First-principles data

DFT (LDA) gives CdAs₂ in No. 98 (at 3 GPa) a calculated band-gap energy of 0.15 eV. When CdAs2 (tetragonal, I4122) at ambient pressure is measured, the band gap is 1.0 eV.
r²SCAN0 predicts that MgGa2O4 in Cmcm has a calculated band-gap energy of 5.91 eV.
DFT (r2SCAN) gives Zr₄GaN₃ in No. 221 an E_f of -1.16 eV atom⁻¹.
MS-B86bl gives ZnTa₂O₆ in No. 12 a cell volume per atom of 12.6 A^3/atom. Measurements on ZnTa2O6 (Pbcn) find a volume of 11.32 Å³/atom (diffraction).
HISS+SOC gives WPtCu in P4/nmm (-1% biaxial strain in the (110) plane) a calculated band-gap energy of 0.00 eV.
DFT (PBEsol) predicts that V₄CN₃ in No. 10 (remark: doubtful: two programs disagree under PBEsol) has an E_f of -1.05 eV atom⁻¹.
DFT (r2SCAN) predicts that RaAlInTe₄ in No. 23 (uniaxial strain ∥ [100]: -2.4%) has a cell volume per atom of 38.5 A^3/atom.
N12-SX predicts that As₂Se₃ in No. 166 (biaxially strained by +3.6% in the (0001) plane) has a calculated band-gap energy of 0.52 eV. In experiments on As2Se3 (P21/c), the band gap is 1.99 eV (an indirect gap, at 10 K, by electroabsorption, on a single crystal).
hybrid DFT (HSE06) gives Hf₂V₂CN₂ in No. 44 (fixed Hf₂Nb₂CN₂ cell) a calculated band-gap energy of 0.00 eV.
CHGNet 0.3.0 (machine-learned potential) predicts that Sr₂CoO₃ in No. 71 (fixed Ca₂CoO₃ cell) has a wavenumber of the lowest-lying optical phonon at the Brillouin zone centre (negative if imaginary) of 97.48 cm⁻¹.
DFT (r2SCAN) gives Nb₃GaC₂ in No. 194 a resistivity ρ at 300 K of 65.7 uOhm cm.
r²SCAN+SOC predicts that La₃YSc₄Sb₄ in No. 107 has a cell volume per atom of 28.0 A^3/atom.
rVV10 predicts that Mo₂ReSSe₅ in No. 8 (biaxially strained by -2.4% in the (001) plane) has a calculated band-gap energy of 0.00 eV.
BEEF-vdW gives HRhS₂ in No. 31 (biaxially strained by +2% in the (010) plane) a ΔE vs. the undeformed cell of 6.025 meV/atom and an average of the two in-plane principal stresses (tension taken as positive) of 2.790 GPa.
DFT (PBEsol) predicts that HfTaAl₂ in No. 123 has a basal-plane ρλ of 9.166 10⁻¹⁶ Ω m², a (ρλ)_c of 9.033 10⁻¹⁶ Ω m² and a Poisson's ratio (Hill) of 0.285.
MACE-MPA-0 (machine-learned potential) predicts that Sn4PbSe5 in I4/m (at 2 GPa) has a wavenumber of the lowest-lying optical phonon at the Brillouin zone centre (negative if imaginary) of 40.98 cm⁻¹.